ScBe₃AlC₃ (space group P2₁/m) was studied in r²SCAN, where its shear modulus of elasticity equals 171 GPa and its Young's modulus equals 392 GPa.
Zn3SbI3 (space group Amm2) was studied in r2SCAN+D4, where its magnetic moment equals 0.00 μB/atom.
ordered SnBi₂Te₀.₅Se₀.₅ (space group R3m) was studied in r2SCAN+rVV10, where its magnetic moment equals 0.00 μB/atom.
Within r²SCAN, rock-salt YTe is found to have a mean atomic volume of 29.3 A^3/atom. In the lab, it shows a volume of 28.30 Å³/atom (diffraction).
PrPd₂In (space group P6₃/mmc) was studied in r²SCAN (remark: 4f moments left out), where its magnetic moment equals 0.00 μB/atom.
The (01-12) facet of L11 PtCu was studied in RPBE, where its ΔE_C (RPBE) equals 2.57 eV.
the Ca dopant in Al₁₅Ga₂₁N₃₆ was studied in HSE06 configuration-coordinate curves (equal parabolas), with PBE+U band edges corrected to HSE06, where its hole capture barrier equals 0.140 eV.
Within r²SCAN, Mg₂Zr₅N₈ (space group Immm) is found to have a mean atomic volume of 14.0 A^3/atom.
Within GGA-PBEsol, LuPdAl₂ (space group Cmcm) is found to have a magnetic moment of 0.00 μB/atom.
Si: silicon with 2 C and 2 O added, structure 5f6434 was studied in our DFT code (PBEsol), where its energy change from the start equals -2.58 eV.
zinc-doped GaSb with a dopant concentration of 10^20.03 cm⁻³, annealed at 400 °C after growth at 400 °C, an anion share of 0.85 and a hydrogen partial pressure of 10^−3 bar was studied in VASP (PBEsol with hybrid band edges), where its log10 of the hole concentration in cm⁻³ equals 20.03, its acceptor energy level equals 0.0107 eV and its solute supersaturation Δμ equals -0.0530 eV.
Within r²SCAN, the (101) facet of LaRhSb (space group Pnma) is found to have a specific surface energy of 0.84 J/m².